Calculated properties

GGA-PBE predicts that NbWSi$_4$ (Amm2) (under biaxial strain of +2.4% in the (010) plane) has a density of states within about 0.2 eV of the Fermi level of 0.597 states/eV per atom and a mean in-plane stress, positive in tension of 5.721 GPa.

r²SCAN predicts that W$_2$GeSiO$_8$ (Pmmm) (shear strain of +4.5% between the [001] and [100] directions) has a density of states within about 0.4 eV of the Fermi level of 0.308 states/eV per atom.

GGA-PBE predicts that orthorhombic tridymite (SiO$_2$) (C222$_1$) (-1% strain applied along the [001] axis) has a longest distance from Si to its first shell of neighbours of 1.625 Å.

PET-OMAD-S (machine-learned potential) predicts that GeSi$_5$N$_8$ (Pm) (+1% strain applied along the [010] axis) has a volume of 10.8 Å³/atom.

r2SCAN+rVV10 gives Cr$_5$Te$_8$ (P$\bar{3}$m1) (under 2 GPa pressure) a net moment of 1.12 μB/atom. As measured, CrTe1.6 (alloy, C2/m) at ambient pressure has a saturation moment per atom of 0.9231 μB (saturation magnetization).

GGA-PBEsol predicts that SbNbO$_4$ (P2$_1$/c) (initial space group P$\bar{1}$) has an energy relative to the P21/c structure of 0.00 meV/atom.

SevenNet-l3i5 (machine-learned potential) gives GeIn2S2Te2 (Imm2) (remark: without LO-TO splitting) a top optical phonon of 284 cm-1.

MACE-MPA-0 (machine-learned potential) gives MnPtAs (P42/mmc) a volume of 18.4 Å³/atom.

GGA-PBEsol predicts that LaScO$_3$ (P2$_1$/m) has a mean distance from the Sc site to its 7 nearest neighbours of 2.358 Å.

GGA-PBEsol predicts that Y-123 (YBa$_2$Cu$_3$O$_7$) has a density of states within about 0.4 eV of the Fermi level of 0.313 states/eV per atom.

GGA-PBE predicts that VWCN (Pmm2) has a density of states within about 0.2 eV of the Fermi level of 0.138 states/eV per atom.

rVV10 gives Sc$_2$Ge$_2$Se$_2$S$_3$ (P3m1) (under biaxial strain of +0.5% in the (0001) plane) a volume of 22.7 Å³/atom.